Calculated properties

Crystal	Space group	Functional	Atomic volume [Å³/atom]	experimental value
α-beryllium chloride	Ibam, No. 72	r2SCAN+D4	22.0	volume 22.58 Å³/atom (diffraction)
Ba₂SrTi₃O₉	P4mm, No. 99	PBE	13.1	-